Within LDA, A15 V3Ge (under +3.6% shear between [110] and [001]) is found to have a mean density of states in a window of roughly ±0.2 eV centred on E_F of 1.521 states/eV per atom.
tetragonal BiInOS2 (space group P4/nmm) was studied in BEEF-vdW, where its lowest zone-center optical phonon frequency (negative if imaginary) equals -49.51 cm-1.
Within r²SCAN, monoclinic Mg2Sn2PAs3 (space group Cc) is found to have an energy relative to the C2 ordering of 36.59 meV atom⁻¹.
orthorhombic SrCuF4 (space group Cmcm) was studied in GGA-PBEsol, where its volume per atom equals 14 Å^3/atom. In the lab, SrCuF4 (I4/mcm) shows a volume of 14.16 Å³/atom (diffraction).
Fe6GaIn (space group P4/mmm) was studied in PET-OMat-S (machine-learned potential), where its volume per atom equals 13 Å^3/atom.
Within TPSSh, C8H20AuF6N4P (space group C2/m) (remark: doubtful: the k-points may have missed a band edge, or a crossing of bands) is found to have a theoretical minimum direct band gap of 4.560 eV.
Within GGA-PBEsol, cubic SrZrIrAl (space group F-43m) is found to have a lowest zone-center optical phonon frequency (negative if imaginary) of 113.0 cm-1 and a refractive index difference n_e − n_o of 0.000.
Mg5PrLu2 (space group I4/mmm) was studied in mBEEF, where its volume per atom equals 26 Å^3/atom.
Within r²SCAN, Bi2TeO6 (space group Aea2) (-1.5% biaxial strain in the (001) plane) is found to have a conduction-band effective mass of 0.49 m_e.
MnNiSi (space group P63/mmc) (at 6 GPa) was studied in PBEsol+DMFT, where its largest long-lived d-shell local moment in the paramagnetic state equals 2.071 μ_B and its largest equal-time local magnetic moment of any d shell equals 2.673 μ_B.
rhombohedral Ga3AlBSb5 (space group R3m) (+1% isotropic strain within the (0001) plane) was studied in r²SCAN, where its cell length a equals 4.267 Å, its c equals 51.88 Å, its ρ equals 5.212 g cm⁻³, its average distance from each atom to its closest neighbor equals 2.557 Å, its minimum first-shell distance around Ga equals 2.630 Å and its distance from gallium to the furthest atom in its first coordination sphere equals 2.647 Å.
orthorhombic CuPt2AgAl4 (space group Cmmm) was studied in r²SCAN, where its ρ equals 9.615 g cm⁻³, its average distance from each atom to its closest neighbor equals 2.623 Å, its cell length a equals 6.616 Å, its lattice parameter b equals 11.82 Å, its c equals 2.958 Å and its mean distance between the silver site and the 8 closest atoms equals 2.769 Å.
RbZn2I5 (space group C2) was studied in WC, where its volume per atom equals 39 Å^3/atom.
Within r²SCAN, orthorhombic In3GaAs2Sb2 (space group Amm2) is found to have a cell length a of 4.394 Å, a lattice parameter b of 8.834 Å, a c of 12.48 Å, a ρ of 5.536 g cm⁻³, an average distance from each atom to its closest neighbor of 2.633 Å and a minimum first-shell distance around In of 2.644 Å.
Within MACE-MPA-0 (machine-learned potential), delafossite PdCoO2 (space group R-3m) (ε_[0001] = +2%, uniaxial) is found to have a volume per atom of 11 Å^3/atom.
Within BEEF-vdW, tetragonal Mn3Pd4In (space group I4/mmm) (at 2 GPa) (remark: not the ground state; doubtful: it relaxed to a cell whose proportions differ from the given one's by over 8%) is found to have a theoretical bandgap energy of 0.0 eV.